Task: estimate the DD-RSH-CAM with spin-orbit coupling result for rhombohedral YInSe₃ (space group R3m, No. 160).
Answer: calculated band gap 1.69 eV

Task: estimate the DD-r2SCANH with spin-orbit coupling result for Na6OTe2 (space group Fm-3m).
Answer: calculated band gap 2.11 eV

Q: What does DD-RSH-CAM with spin-orbit coupling give for Cu2MgSiS4 (space group Pmn21)?
A: The calculated band gap is 3.82 eV.
In experiments on it, the band gap is 3.2 eV (orthorhombic).

Task: estimate the DFT-r2SCAN result for hexagonal GeNb₃S₆ (space group P6₃/mcm, No. 193).
Answer: calculated band gap 0.00 eV

Task: estimate the rev-vdW-DF2 result for rhombohedral Cs₂Li₂As (space group R3̄m, No. 166).
Answer: calculated band gap 0.00 eV

Task: estimate the r2SCAN+rVV10 result for cubic Li₃Pd₄Sb (space group Im3̄m, No. 229).
Answer: calculated band gap 0.00 eV

Task: estimate the DFT-HSE06 result for Na3As-type Na₃P.
Answer: calculated band gap 1.10 eV

Task: estimate the DD-r2SCANH with spin-orbit coupling result for orthorhombic BaIn₂Te₄ (space group Cccm, No. 66).
Answer: calculated band gap 1.77 eV

Task: estimate the r2SCAN+rVV10 result for tetragonal Ho₄GaSe₃ (space group I4/mmm, No. 139) (remark: 4f levels left out).
Answer: calculated band gap 0.00 eV

Task: estimate the DFT-HSE06 result for Cu2Ta4O11 (space group C2/c).
Answer: calculated band gap 2.52 eV

Q: What does G0W0 with spin-orbit coupling give for rocksalt CaTe?
A: The calculated band gap is 2.91 eV.
Experiment gives it an optical gap of 4.1 eV.

Task: estimate the vdW-DF-cx result for monoclinic Hf₂Te (space group C2/m, No. 12).
Answer: calculated band gap 0.00 eV

Q: What does DFT-HSE06 give for tetragonal LaZnPO (space group P4/nmm, No. 129)?
A: The calculated band gap is 1.44 eV.
Experimentally, it has a band gap of 1.5 eV (approximate).

Task: estimate the DFT-HSE06 result for delafossite LuAgO2 (space group R-3m).
Answer: calculated band gap 3.51 eV

Q: What does r2SCAN+U give for triclinic NiV₂O₄(SO₃)₂ (space group P1̄, No. 2)?
A: The calculated band gap is 1.82 eV.

Q: What does DFT-HSE06 give for monoclinic ordered AgTe₀.₅S₁.₅ (space group Cc, No. 9)?
A: The calculated band gap is 2.27 eV.

Task: estimate the DFT-HSE06 result for trigonal TlPd₂S₃ (space group P3̄m1, No. 164).
Answer: calculated band gap 1.09 eV

Q: What does DFT-HSE06 give for fergusonite LuNbO₄?
A: The calculated band gap is 5.23 eV.

Q: What does DFT-HSE06 give for trigonal ordered In₀.₅Ga₀.₅N (space group P3m1, No. 156)?
A: The calculated band gap is 1.45 eV.
In the lab, In0.5Ga0.5N (alloy, wurtzite, P63mc) shows a band gap of 1.75 eV (film, 295 K, optical absorption).

Task: estimate the DFT-HSE06 result for vacancy-ordered double perovskite Rb₂HfCl₆ (space group Fm3̄m, No. 225).
Answer: calculated band gap 5.42 eV

Q: What does DFT-HSE06 give for tetragonal BaDy₂PdO₅ (space group P4/mbm, No. 127) (remark: 4f levels left out)?
A: The calculated band gap is 4.01 eV.

Task: estimate the DFT-HSE06 result for monoclinic NaNb₃O₈ (space group P2₁/c, No. 14).
Answer: calculated band gap 4.73 eV

Task: estimate the DFT-HSE06 result for rhombohedral ordered Mg₀.₅Cd₀.₅O (space group R3̄m, No. 166).
Answer: calculated band gap 2.93 eV

Task: estimate the TASK result for trigonal Mg₂Ga₂TeS₄ (space group P3̄m1, No. 164).
Answer: calculated band gap 0.00 eV

Q: What does DFT-HSE06 give for tetragonal TiGeO₄ (space group I4₁md, No. 109)?
A: The calculated band gap is 3.20 eV.

Q: What does DFT-HSE06 give for calcium ferrite-type CaAl₂O₄?
A: The calculated band gap is 6.75 eV.

Task: estimate the DFT-HSE06 result for rhombohedral ZnPtO₃ (space group R3̄, No. 148).
Answer: calculated band gap 3.34 eV

Task: estimate the DD-r2SCANH with spin-orbit coupling result for ε-GaTe (space group P6̄m2, No. 187).
Answer: calculated band gap 1.42 eV
As measured, GaTe (layered, C2/m) has a band gap of 1.8 eV (0 K).

Q: What does DFT-HSE06 give for CdTiO3 (space group Pna21)?
A: The calculated band gap is 4.03 eV.
As measured, CdTiO3 (phase not stated) has a band gap of 2.8 eV.

Task: estimate the DFT-r2SCAN result for hexagonal Mo₂B₃ (space group P6₃/mmc, No. 194).
Answer: calculated band gap 0.00 eV

Task: estimate the DD-r2SCANH with spin-orbit coupling result for chalcopyrite BeSiAs2 (space group I-42d).
Answer: calculated band gap 1.67 eV

Q: What does DFT-HSE06 give for trigonal Cu₂InAlO₄ (space group P3̄m1, No. 164)?
A: The calculated band gap is 2.16 eV.